Computed values

Formula	Space group	System	measured	Method	Remark	Result
TaAuNi2	I4/mmm, #139	-	-	DFT (PBEsol)	-	B0 233 GPa
Rb2NaInI4	P2/m, #10	(100) in-plane biaxial strain of -0.75%	-	DFT (PBEsol)	without LO-TO splitting	highest-frequency Γ mode without LO–TO splitting 117 cm^-1
ZrTa2Ge2Si4	C222, #21	-	-	MACE-MPA-0 (machine-learned potential)	-	B0 193 GPa
FrRbK2OBr2	I4mm, #107	-	-	DFT-LDA	doubtful	directional harmonic mean hole mass ⟨1/mh*⟩⁻¹ 1.598 m_0
MgRh2Si	Fm-3m, #225	-	-	PET-OMAD-S (machine-learned potential)	-	longitudinal sound velocity vl (polycrystalline) 6.047 km/s; polycrystalline shear wave velocity 3.154 km/s; Debye temperature from elastic constants 445.8 K
CsRbSn2Br6	R32, #155	-	-	r2SCAN+D3(BJ)-ATM	-	electron effective mass m* 0.23 m_0
InGa4Sb5	I-4m2, #119	-	-	HSE06 hybrid DFT	-	computed energy gap 0.53 eV
Pb3SnTe4	Cmmm, #65	-	-	evGW0@r2SCAN	-	computed energy gap 0.51 eV
TiSi3Ge4	Pm, #6	-	-	DFT-LDA	doubtful: it includes the strain energy of another functional's geometry	formation energy per atom 0.12 eV/atom
Hf3ZrN	Pm-3m, #221	-	-	vdW-DF-C09	-	density of electronic states g(E) within roughly 0.2 eV on either side of the Fermi level 0.823 states/eV per atom
KNaZn3O4	Cm, #8	-	-	MACE-MPA-0 (machine-learned potential)	without LO-TO splitting	highest-frequency Γ mode without LO–TO splitting 575 cm^-1
matlockite-type BaFBr	P4/nmm	-	optical gap = 7.6 eV (excitation spectrum threshold)	DFT (PBEsol)	-	computed energy gap 4.66 eV